At the DFT (PBEsol) level, ordered Sc2S0.5Se2.5 in No. 12 shows an E_f of -1.7 eV atom⁻¹.
According to MS-PBEl, Zn2Ca3P4 in No. 12 (remark: doubtful: it includes the strain energy of another functional's geometry) has an E_f of -0.9 eV atom⁻¹.
At the MACE-MPA-0+D3(BJ) (machine-learned potential) level, PtCs2S2 in No. 71 shows an E_f of -1.0 eV atom⁻¹.
At the hybrid DFT (HSE06) level, Al3Ru in No. 129 (remark: doubtful: it includes the strain energy of another functional's geometry) shows an E_f of -0.5 eV atom⁻¹.
According to SevenNet-0 (machine-learned potential), Mg2SiSe4 in No. 121 has an E_f of -0.9 eV atom⁻¹.
At the DFT (r2SCAN) level, In3Cu2 in No. 164 shows an E_f of 0.0 eV atom⁻¹.
At the mBEEF level, Sc2LiO3H in No. 71 (remark: doubtful: it includes the strain energy of another functional's geometry) shows an E_f of -2.6 eV atom⁻¹.
According to RPA@r2SCAN, rhombohedral potassium niobate has an E_f of -2.7 eV atom⁻¹. When KNbO3 (orthorhombic perovskite, Amm2) is measured, the formation enthalpy is -1336 kJ/mol (powder, 298 K, oxide melt solution calorimetry with thermochemical cycle).
At the DFT (PBEsol) level, Ag3Si in No. 25 shows an E_f of 0.1 eV atom⁻¹.
At the MACE-MPA-0 (machine-learned potential) level, GaTaZrC in No. 164 shows an E_f of -0.6 eV atom⁻¹.
According to r2SCAN-L, GaIr2Sr2Ge in No. 99 has an E_f of -0.6 eV atom⁻¹.
According to DFT (r2SCAN), Ca5Ga in P4/mmm has an E_f of -0.2 eV atom⁻¹.